First-principles data

formula & space group & case & expt. & functional & remark & result \\
\hline
monoclinic In$_3$GaSc$_2$N$_6$ & C2/m & - & - & GW (G₀W₀@PBE) & - & computed E$_g$ 2.27 eV \\
rhombohedral InScO$_3$ & R32 & - & - & rSCAN & - & computed E$_g$ 3.50 eV \\
monoclinic Sn$_5$MgO$_6$ & Pm & nanosheet, 1 ML & - & HSE06@PBE & doubtful & ionization potential (IP) 5.65 eV \\
zircon-type HfSiO$_4$ & - & - & HfSiO4 (amorphous): band gap 6.0 eV & PBE0@PBE & - & computed E$_g$ 8.03 eV \\
Ru2GeSi & P21 & (100) surface, 19.2 Å film & - & DFT (PBE) & - & mean nearest-neighbor separation 2.435 Å; slab thickness between the outermost nuclei 17.74 Å; min. internuclear distance 2.390 Å \\
Fe2PtCo & Pmmm & (110) surface, 4.2 Å film & - & rSCAN & - & work function 4.91 eV \\
monoclinic ordered SnS$_{1.5}$Se$_{0.5}$ & C2/m & - & - & PBE+D3(BJ) & doubtful & electron band mass 0.45 m0 \\
trigonal AgAu$_2$ & P$\bar{3}$m1 & - & - & DFT (PBEsol) & - & E$_{form}$ -0.04 eV atom⁻¹ \\
δ-GaSe & - & nanosheet, 1 ML & GaSe (P63mc): band gap 2.3 eV (film, 3 layers, 77 K, scanning tunnelling spectroscopy) & DFT (LDA) & - & computed E$_g$ 1.99 eV \\
monoclinic PbGeO$_2$ & Pc & nanosheet, 1 ML & - & r²SCAN+rVV10 & - & ionization potential (IP) 4.88 eV \\
GdZn & Pm-3m & - & volume 23.68 Å³/atom (diffraction) & SevenNet-l3i5 (machine-learned potential) & - & average volume per atom 23.7 Å3/atom \\
monoclinic ordered WS$_{0.25}$Se$_{1.75}$ & Pm & Bi substituting for Se (site 6 of 7), with 7.14% bismuth & - & DFT (PBEsol) & doubtful & total spin magnetic moment of the cell 0.249 Bohr magnetons; highest spin moment of any atom 0.032 Bohr magnetons \\
trigonal Si$_6$Ge$_5$Sn & P3m1 & - & - & DFT (PBE) & - & bulk modulus K 68 GPa \\
monoclinic HgCdPbSeTe$_2$ & Cm & - & - & DFT (PBEsol) & doubtful: the cell and its end members may not have kept one structure & mixing enthalpy with respect to Cm PbCd$_2$SeTe$_2$ and Cm PbHg$_2$SeTe$_2$ 3.237 meV per atom \\
tetragonal ZnBaPF & P4/nmm & (100) surface plane, 6.3 Å slab & - & RPBE & - & electron affinity χ 2.73 eV \\
3R-TaS$_2$ & - & nanosheet, 2-layer-thick film & TaS2 (P63/mmc): work function 5.6 eV & DFT (PBE) & - & work function 5.97 eV \\